Simulation summary

* tetragonal MgIn3 in P4/mmm, initial space group Cmmm: PBE+D3(BJ) electronic DOS in a window of about ±0.2 eV centered on the Fermi energy 0.441 states/eV per atom, relative energy E_rel (reference: P4/mmm structure) 0.00 meV/atom
* GeSSe, free-standing 2D crystal: GGA-PBEsol (remark: doubtful: the gap is so narrow that the bands may be crossed or inverted) calculated VBM–CBM gap 0.04 eV
* CoNiTi2O6 in R3, +1.5% uniaxial strain along [0001]: rigid-ion Morse (force field) V/N 10.6 Å3/atom
* monoclinic TlNiTi3O8 in Cm: PBE+U enthalpy of formation -2.70 eV atom⁻¹
* TiNbGe2 in Pmm2: LDA+SOC electronic DOS in a window of about ±0.2 eV centered on the Fermi energy 0.543 states/eV per atom, Fermi velocity averaged over the Fermi surface 4.971 10⁵ m/s
* monoclinic Cu2ZnSnSSe3 in Cm: r2SCAN meta-GGA V/N 22.2 Å3/atom
* tetragonal CsKY2Cd2N4 in I-42m, (001) biaxial strain, ε_∥ = +1.6%, ε_⊥ = 0: GGA-PBEsol calculated VBM–CBM gap 0.15 eV
* tetragonal RuCoNi in I4mm: r2SCAN meta-GGA (remark: doubtful: it includes the strain energy of another functional's geometry) enthalpy of formation 0.19 eV atom⁻¹
* CrO3 in Ama2: PBE+D3(BJ) V/N 14.6 Å3/atom [experimental value: volume = 14.71 Å³/atom (diffraction)]
* trigonal Mo3SnS5Se3 in P3m1, -2% [11-20] uniaxial strain: PBE+D3(BJ) V/N 19.0 Å3/atom
* trigonal GaAl2As3 in P3m1, +1.6% strain along [1-100], no Poisson relaxation: MS2 effective mass of electrons 0.10 m_e
* face-centered cubic gold: WC electronic DOS in a window of about ±0.2 eV centered on the Fermi energy 0.285 states/eV per atom, Fermi velocity averaged over the Fermi surface 13.37 10⁵ m/s, Hill-averaged shear modulus G_H 23.52 GPa, E_VRH 67.51 GPa, elastic stiffness coefficient c11 190.5 GPa, elastic stiffness coefficient c12 164.3 GPa [experimental value: shear modulus = 27.5 GPa, Young's modulus = 78.5 GPa (300 K), C11 = 186 GPa (fcc), C12 = 166 GPa (single crystal)]